dibromine pentoxide (space group P2_1/c, no. 14) by diffusion Monte Carlo on cohesion (with LDA's fixed nodes) → E_coh (DMC) 1.81 eV per atom
Ca3MoO5 (space group P-1, no. 2) by r2SCAN meta-GGA → highest magnetic moment on any atom 1.08 μB, volume magnetization μ_0M 0.00 T, energy gain of the FM state over the most stable alternative spin configuration -3 meV per magnetic atom
MnFePt2 (space group P4/mmm, no. 123) by r2SCAN meta-GGA → theoretical density 14.56 g/cm^3, energy relative to competing phases 42 meV/atom, E_coh 5.32 eV per atom, DOS at E_F 0.70 per eV per atom
SnS3 (space group P2_1/m, no. 11) by derived from the RPA on formation and cohesion (on r2SCAN's orbitals) → ΔE_f per S atom (RPA) -0.49 eV
NaFeCuAsTe (space group P3m1) by r2SCAN meta-GGA → magnetization allowing for noncollinear spins 0.00 T, energy of the FM state above the lowest magnetic order (collinear or noncollinear) 321 meV per magnetic atom
K6PbMgSc4S12 (space group P2/m) by HSE06 hybrid DFT → magnetization M 0.00 μB per atom
Chevrel-phase CoMo3S4 (space group P-1, no. 2) by DFT (PBEsol) → E_form -0.65 eV per atom
Ni2TeS (space group P1, no. 1) by r2SCAN+rVV10 → computed electronic band gap 0.00 eV
NiIn3O6 (space group R-3) by r2SCAN+U → atomic volume 12.1 Å3/atom
NiAs2S4 (space group P2_1/c, no. 14) by r2SCAN+rVV10 → atomic volume 20.8 Å3/atom
In3B4 (space group P-3m1, no. 164) by DFT (PBEsol) → atomic volume 15.1 Å3/atom
calcium fluoride (space group P4/nmm, no. 129) by r2SCAN meta-GGA → magnetization M 0.00 μB per atom
tantalum tetratelluride (space group P4/nbm, no. 125) by r2SCAN+rVV10 (remark: the magnetic order is undecided) → highest magnetic moment on any atom 0.16 μB, volume magnetization μ_0M 0.02 T, Fermi-level spin polarization magnitude 27 %, energy gain of the FM state over the most stable alternative spin configuration 0.0 meV per magnetic atom
Ti2W13Fe (space group R-3m, no. 166), double counting: fixed, bands: pbesol, kelvin: 600 by PBEsol+DMFT at 600 K with a fixed double counting → magnetic-ion share of the DMFT DOS at the gap edge where that share is smaller (0 if gapless or if a wide band sets the gap) 0.00 %
2H-YCuO2 (space group P6_3/mmc, no. 194) by r2SCAN meta-GGA → theoretical density 5.00 g/cm^3, energy relative to competing phases 20 meV/atom, E_coh 6.02 eV per atom
ZrVZn (space group P-4m2, no. 115) by r2SCAN meta-GGA → E_form -0.18 eV per atom
Ni4Pd (space group Cm, no. 8) by r2SCAN+rVV10 → E_form 0.03 eV per atom
SrIrIn (space group P4/nmm, no. 129) by r2SCAN meta-GGA → shear modulus G 28 GPa, Young modulus 70 GPa
Fe2TiGa (space group I4/mmm, no. 139) by r2SCAN meta-GGA → atomic volume 13.3 Å3/atom [experimental value: Fe2TiGa (Fm-3m): volume 12.54 Å³/atom (diffraction)]
Y2MoN4 (space group Fd-3m, no. 227) by r2SCAN meta-GGA → theoretical density 5.53 g/cm^3, energy relative to competing phases 161 meV/atom, E_coh 5.91 eV per atom
MnSiO3 (space group R-3) by r2SCAN+U → highest magnetic moment on any atom 4.12 μB, volume magnetization μ_0M 0.00 T, energy gain of the FM state over the most stable alternative spin configuration -70 meV per magnetic atom
ScSn2SbS6 (space group P1, no. 1) by HSE06+D3 → computed minimum direct energy gap 1.54 eV, theoretical density 4.45 g/cm^3
Zr3O(001) surface (space group Cmc2_1, no. 36) by DFT (PBEsol) → surface energy per unit area 1.86 J/m2
Fe2ScSbS5 (space group P2_1/m, no. 11) by r2SCAN+rVV10 → atomic volume 22.7 Å3/atom